How well do first-principles methods describe La2Ir3Ge5 (Ibam)?

### Band gap
| source | value | notes |
|---|---|---|
| r2SCAN meta-GGA | 0.00 eV | calculated |
| experiment | 0 eV | a metal, no gap |